DFT results

* GeSi$_{2}$N$_{4}$ (P2$_{1}$/m), Vac$_{Si}^{0}$ defect (site 2 of 2), 28-atom host supercell: DFT (PBE) calculated max. energy gap near E$_{F}$ 2.603 eV, calculated gap between the highest occupied and lowest unoccupied levels 0.000 eV
* ordered WSe$_{1.5}$Te$_{0.5}$ (Pmn2$_{1}$), two-dimensional structure, 2-layer-thick film: DFT (r2SCAN) (remark: doubtful) electron effective mass 0.51 m_e
* NaCl-type LaSe: DFT (LDA) cell volume per atom 27 Å³ per atom [observed: volume 27.82 Å³/atom (diffraction)]
* MgZn$_{5}$O$_{6}$ (magnesium zinc oxide) (Cm), Zn$_{i}^{0}$ defect, 24-atom supercell, referenced to the pure elements: PET-OMat-S (machine-learned potential) formation enthalpy 3.8 eV
* CoNiGeSi (110) (Pmm2), 4.4 Å thin film: DFT (PBEsol) (remark: doubtful: the cells may differ in a second way, such as a distortion that only some of them made, so their differences needn't come from the stated change) surface energy σ 1.3 J/m2
* NbMo2 (Fmmm), (100) surface, 4.8 Å film: DFT (PBE) work function φ 3.7 eV
* CoWP (cobalt tungsten phosphide) (Pnma), (010) slab, 7.4 Å thin film: DFT (PBEsol) surface energy σ 2.9 J/m2
* Hg2ZnS2Se (P3m1), (11-20) surface, 4.2 Å film: DFT (LDA) ionisation energy 6.0 eV
* ordered Ge$_{0.8125}$Si$_{0.1875}$ (P3m1): DFT (PBEsol) lattice constant a 3.977 Å, c lattice constant 26.11 Å
* MoS$_{2}$ (molybdenum sulfide), two-dimensional structure: DFT (PBEsol) ionisation energy 6.0 eV
* ordered MoSe$_{1.25}$S$_{0.75}$ (Cm), two-dimensional structure, 1-layer: HSE06@PBE (remark: doubtful) conduction band minimum below the vacuum level 3.5 eV
* GaAlO$_{3}$ (gallium aluminum oxide) (R3c), Vac$_{Ga}^{0}$ defect, 40-atom supercell, referenced to the pure elements: optB88-vdW (remark: doubtful: it includes the strain energy of another functional's geometry) formation enthalpy 8.7 eV
* GeSb$_{2}$Se$_{4}$ (R3m), Se$_{Sb}^{0}$ defect (site 1 of 2), 28-atom supercell, referenced to the pure elements: r2SCAN+rVV10 (remark: doubtful: it includes the strain energy of another functional's geometry) formation enthalpy 1.4 eV
* InGaAlAs$_{3}$ (indium gallium aluminum arsenide) (P3m1), (11$\bar{2}$0) slab, 8.2 Å thin film: DFT (PBEsol) surface energy σ 0.6 J/m2
* CdH$_{2}$ (cadmium hydride) (Fm$\bar{3}$m), (111) slab, 17.5 Å thin film: r2SCAN+D3(BJ)-ATM (remark: doubtful: the cells may differ in a second way, such as a distortion that only some of them made, so their differences needn't come from the stated change) surface energy σ -0.5 J/m2
* PtPd5GeSi2 (P1), neutral Ge-on-Pd antisite (site 5 of 5), 27-atom cell: DFT (r2SCAN) N(E) within ~0.4 eV of E$_{F}$ 0.242 states/eV per atom